{"compound": "BaScAuS₃", "space_group": "No. 11", "system": "neutral Au-site vacancy, 48-atom cell", "method": "HSE06", "calculated widest band gap in the vicinity of the Fermi level [eV]": 0.877, "calculated gap between the highest occupied and lowest unoccupied levels [eV]": 0.000}
{"compound": "Rb₄BeP₂ (112̄0)", "space_group": "No. 166", "system": "14.4 Å film", "method": "HSE06", "surface energy σ [J/m^2]": 0.29}
{"compound": "BaIr₂In₅ (100)", "space_group": "No. 71", "system": "10.9 Å film", "method": "BEEF-vdW", "work function [eV]": 3.99}
{"compound": "AgCuAl (100)", "space_group": "No. 107", "system": "4.7 Å film", "method": "GGA-PBEsol", "work function [eV]": 4.28}
{"compound": "VW₈ (100)", "space_group": "No. 139", "system": "9.4 Å film", "method": "GGA-PBEsol", "work function [eV]": 4.34}
{"compound": "PtSSe", "space_group": "No. 164", "system": "nanosheet, 2 layers", "method": "LDA", "remark": "doubtful", "VBM depth below vacuum [eV]": 6.11}
{"compound": "Ru₂PtNiAl₄ (112̄0)", "space_group": "No. 166", "system": "8.4 Å film", "method": "r²SCAN+rVV10", "surface energy σ [J/m^2]": 2.26}
{"compound": "CaNi₂Ga₂ (100)", "space_group": "No. 129", "system": "4.1 Å film", "method": "r²SCAN", "remark": "doubtful", "DOS within ~0.2 eV of E_F [states/eV per atom]": 0.381}
{"compound": "NbPtCu", "system": "(11-20) film, about 9 Å thick, with Ni for the outermost Cu", "method": "GGA-PBEsol", "work function [eV]": 4.78}
{"compound": "V₅Ru₆Si (010)", "space_group": "No. 65", "system": "19.0 Å film", "method": "MACE-MPA-0 (machine-learned potential)", "surface energy σ [J/m^2]": 2.29}
{"compound": "BeCdGe₂P₄", "space_group": "No. 82", "system": "Hg substitutional on Cd, 1 in 5", "method": "r²SCAN", "substitution energy E_sub [eV]": 0.58}
{"compound": "LiReO₃", "space_group": "No. 161", "system": "neutral Re antisite on the Li site, 40-atom cell", "method": "HSE06", "DOS within ~0.4 eV of E_F [states/eV per atom]": 0.341}
{"compound": "Ti₂TaMo₃", "space_group": "No. 156", "method": "r²SCAN+SOC", "calculated band gap E_g [eV]": 0.00}
{"compound": "ZrPdGe", "space_group": "P21/m", "system": "(010) surface, 7.9 Å film", "method": "r²SCAN", "surface energy σ [J/m^2]": 2.07}
{"compound": "Sc₄Bi₂O", "space_group": "No. 139", "method": "MACE-MPA-0 (machine-learned potential)", "volume [Å3/atom]": 21.0}
{"compound": "Ca₂LuSbO₆", "space_group": "No. 148", "method": "GGA-PBEsol", "hole conductivity effective mass (directional harmonic mean) [m₀]": 1.611, "Voigt–Reuss–Hill shear modulus [GPa]": 77.82, "Hill Young's modulus E_H [GPa]": 197.4, "C11 [GPa]": 276.8, "C12 [GPa]": 111.6}
{"compound": "GaAlAsSb (010)", "space_group": "No. 25", "system": "18.8 Å film", "method": "HISS", "remark": "doubtful: it includes the strain energy of another functional's geometry", "surface energy σ [J/m^2]": 0.69}
{"compound": "titanium(I) fluoride", "space_group": "No. 166", "system": "nanosheet, 4 layers", "method": "rVV10", "DOS within ~0.2 eV of E_F [states/eV per atom]": 0.366}
{"compound": "SrTi₂Nb₂O₆", "space_group": "No. 123", "system": "neutral Nb-site vacancy, 33-atom cell", "method": "GGA-PBEsol", "calculated gap between the highest occupied and lowest unoccupied levels [eV]": 0.000}
{"compound": "AgNCO", "space_group": "No. 63", "system": "Zn substitutional on Ag, 25% Zn", "method": "MS0", "calculated widest band gap in the vicinity of the Fermi level [eV]": 1.381, "calculated gap between the highest occupied and lowest unoccupied levels [eV]": 0.000, "experiment": "undoped AgNCO (Cmcm): optical gap 4.0 eV (optical)"}
{"compound": "BaPdAgSb₂", "space_group": "No. 129", "system": "neutral Ba-site vacancy, 30-atom cell", "method": "r²SCAN+SOC", "DOS within ~0.4 eV of E_F [states/eV per atom]": 0.409}
{"compound": "Pd2CuAl", "space_group": "I4/mmm", "method": "r²SCAN+D3(BJ)-ATM", "DOS within ~0.2 eV of E_F [states/eV per atom]": 0.230, "average electron speed at the Fermi level [10⁵ m/s]": 10.37}
{"compound": "MgCu₂GeSe₄ (100)", "space_group": "No. 121", "system": "5.7 Å film", "method": "HISS", "VBM depth below vacuum [eV]": 6.52}
{"compound": "Cu₂CdGeSSe₃", "space_group": "No. 1", "system": "Na substitutional on Cd, 1 in 5", "method": "optB86b-vdW", "remark": "doubtful: it includes the strain energy of another functional's geometry", "substitution energy E_sub [eV]": -0.55}
{"compound": "Sr₄Ag (010)", "space_group": "No. 43", "system": "11.3 Å film", "method": "HSE06", "remark": "doubtful: it includes the strain energy of another functional's geometry", "surface energy σ [J/m^2]": 0.42}
{"compound": "calcium metaplumbate", "space_group": "No. 62", "method": "MACE-MPA-0 (machine-learned potential)", "formation energy from the elements [eV per atom]": -1.90}
{"compound": "MgSc₂Br₆", "space_group": "No. 12", "method": "rVV10", "DOS within ~0.4 eV of E_F [states/eV per atom]": 0.528}
{"compound": "LaMn₂Rh₃", "space_group": "No. 191", "system": "neutral Mn-site vacancy, 36-atom cell", "method": "GGA-PBEsol", "DOS within ~0.4 eV of E_F [states/eV per atom]": 0.803, "near-E_F spin polarization [%]": 11.62, "M_tot per cell [μ_B]": 36.9, "largest local magnetic moment (spin contribution) [μ_B]": 3.204}
{"compound": "BaCu", "space_group": "No. 166", "method": "GGA-PBEsol", "remark": "doubtful: the average over energy may be far from the value at the Fermi level itself, and can even change the other way", "DOS within ~0.4 eV of E_F [states/eV per atom]": 0.770}
{"compound": "RbZnInAs₂", "space_group": "No. 12", "method": "SG4", "hole conductivity effective mass (directional harmonic mean) [m₀]": 0.579}
{"compound": "Cr₂Ti₃NbN₆", "space_group": "No. 156", "system": "neutral Ti-site vacancy (site 3 of 3), 48-atom cell, from the pure elements", "method": "GGA-PBEsol", "formation enthalpy [eV]": 3.52}
{"compound": "V6RhNi", "space_group": "Pm-3", "method": "MS-B86bl", "formation energy from the elements [eV per atom]": -0.27}